Computed values

As measured, unstrained SiC (P63mc) has a volume of 10.34 Å³/atom (diffraction). According to AM05, 2H-SiC (space group P63mc) (+2.4% biaxial strain in the (10-10) plane) has a volume of 11 A^3/atom.

Experimentally, Sr2In2O5 (Ima2) has a volume of 15.46 Å³/atom (diffraction). According to PBEsol+D3(BJ), brownmillerite Sr2In2O5 (space group #46) has a volume of 15 A^3/atom.

At the r²SCAN level, HfZrGe2O8 (space group C222) shows a volume of 12 A^3/atom.

At the PBE level, Ta2NbWO8 (space group C2/m) shows a volume of 12 A^3/atom.

At the LDA level, Sr2HfPbO6 (space group #225) shows a volume of 14 A^3/atom.

According to PBEsol, Pb4Sn2P2O13 (space group #44) has a volume of 12 A^3/atom.

According to PBE, BaSnZr2O6 (space group P4/mmm) has a volume of 15 A^3/atom.

At the PBE level, MgZn3Se4 (space group Pm-3m) shows a volume of 20 A^3/atom.

At the MACE-MPA-0 (machine-learned potential) level, K2NbCl3Br3 (space group #160) shows a volume of 32 A^3/atom.

Experimentally, Ti3Ga (P63/mmc) has a volume of 16.54 Å³/atom (diffraction). According to r²SCAN, D019 Ti3Ga (space group #194) has a volume of 16 A^3/atom.

According to PET-OMat-S (machine-learned potential), chalcopyrite CdSnAs2 has a volume of 30 A^3/atom.

At the PET-OMat-S (machine-learned potential) level, ordered CoGe0.25Si0.75 (space group #146) shows a volume of 11 A^3/atom.